DFT results

| Crystal | Symmetry | Case | Method | Mean atomic volume [Å^3/atom] | experiment |
|---|---|---|---|---|---|
| monoclinic SnSi3CGe3 | Cm, No. 8 | uniaxially strained by +1% along [100] | DFT-PBEsol | 19.4 | - |
| cubic silver oxide | Pn-3m, No. 224 | +0.8% (110) biaxial strain | MACE-MPA-0+D3(BJ) (machine-learned potential) | 18.1 | unstrained Ag2O (Pn-3m): volume 17.50 Å³/atom (diffraction) |
| rhombohedral MgHgSnGeO6 | R3, No. 146 | - | DFT-PBEsol | 11.4 | - |
| monoclinic SnPtS2Se2 | C2/m, No. 12 | - | vdW-DF-C09 | 21.5 | - |